First-principles data

V<sub>4</sub>Ni<sub>2</sub>O<sub>9</sub> [Cc] by r²SCAN -> mean atomic volume 9.7 Å³ per atom
Ir<sub>3</sub>Re [P6<sub>3</sub>/mmc] by r²SCAN -> net spin moment 0.00 μB/atom
Th2Zn17-type Fe<sub>17</sub>Y<sub>2</sub> by r2SCAN+DMFT at 600 K with a fixed double counting -> change in resistivity ρ on lowering the assumed scattering rate from Γ to Γ/10 5 %, κ<sub>el</sub> (DMFT, PM phase, T = 600 K) 13.9 W/mK
GaCoFe<sub>3</sub> [Cm] by r²SCAN -> calculated density 8.24 g/cm3, energy relative to competing phases 57 meV/atom, energy of cohesion 4.42 eV/atom, electronic density of states at the Fermi level N(E<sub>F</sub>) 0.44 per eV per atom
Ga<sub>4</sub>In<sub>2</sub>O<sub>9</sub> [C2/m] by r2SCAN+rVV10 -> enthalpy of formation -2.06 eV/atom
Zn<sub>2</sub>P<sub>2</sub>S<sub>6</sub> [C2/m] by TASK -> theoretical bandgap energy 3.32 eV; vs measured: optical gap 3.4 eV
LiBi [P4/mmm] by LDA -> mean atomic volume 22.3 Å³ per atom
Cd3Ru2O9 [P-1] by r²SCAN -> calculated density 6.06 g/cm3, energy relative to competing phases 129 meV/atom, energy of cohesion 3.96 eV/atom
Li<sub>2</sub>NiMnP<sub>2</sub>O<sub>8</sub> [P2<sub>1</sub>/m] by r2SCAN+U -> mean atomic volume 10.3 Å³ per atom
Ge<sub>3</sub>Te<sub>4</sub> [R-3m] by Eliashberg theory (on r2SCAN's linear response, with PBEsol's spin-orbit correction) -> γ (r2SCAN, with SOC correction if any) 21.71 mJ/(mol K²), r2SCAN superconducting critical temperature from the anisotropic Eliashberg equations with any spin–orbit coupling (SOC) correction applied 5.6 K, electron-phonon mass enhancement parameter λ 1.01, isotropic Migdal–Eliashberg critical temperature 5.2 K, relative width of the superconducting gap distribution on the Fermi surface in r2SCAN, with any spin-orbit coupling correction 23 %, clean-limit λ<sub>L</sub> (r2SCAN, SOC-corrected where applicable) 73 nm; vs measured: Ge3Te4 (phase not stated): superconducting temperature 1.8 K
γ-PbGe<sub>4</sub>O<sub>9</sub> by r²SCAN -> calculated density 5.97 g/cm3, energy relative to competing phases 19 meV/atom, energy of cohesion 4.87 eV/atom; vs measured: PbGe4O9 (otjisumeite): density 5.77 g/cm³ (single crystal, calculated from X-ray cell)
Sb<sub>3</sub>O<sub>3</sub>S [R-3] by r²SCAN -> net spin moment 0.00 μB/atom
AlKF<sub>4</sub> [P4/mbm], (0 0 1) face by r2SCAN+rVV10 -> ionization potential (IP) 6.66 eV
Bi<sub>2</sub>SrTe<sub>4</sub> [R-3m] by derived from AMSET without the carriers' screening of phonons (r2SCAN's bands fitted to HSE06's, with spin-orbit coupling), and from the phonons' Boltzmann equation (r2SCAN+rVV10) -> n-type zT_max at 600 K with κ<sub>lat</sub> extrapolated from 300 K 0.177
MoZnSr<sub>2</sub>O<sub>6</sub> [P2<sub>1</sub>/c] by HSE06 -> theoretical bandgap energy 3.66 eV; vs measured: MoZnSr2O6 (I4/m): band gap 2.7 eV (powder, diffuse reflectance)
YTeBr [Pmmn], temperature: 300, mass of: Y, mass: 209.0 by Boltzmann equation in r2SCAN+rVV10, with Y's mass set to 209 -> directionally averaged κ<sub>L</sub> at 300 K from the r2SCAN phonon BTE with one element's mass altered 3.11 W/mK, r2SCAN Boltzmann-transport lattice thermal conductivity κ<sub>l</sub> along the best-conducting direction at 300 K after mass substitution on one element 4.80 W/mK, smallest principal component of the lattice thermal conductivity tensor at 300 K from the Boltzmann transport equation with r²SCAN and a modified mass for one element 0.86 W/mK, lattice thermal conductivity anisotropy κ<sub>max</sub>/κ<sub>min</sub> at 300 K with one element's mass changed (BTE, r2SCAN) 5.59, direction-averaged κ<sub>L</sub> at 300 K without isotope scattering (r2SCAN phonon BTE, modified atomic mass for one element) 3.12 W/mK, r²SCAN BTE mode-averaged phonon linewidth normalized by frequency at 300 K with mass substitution on one element 1.80 %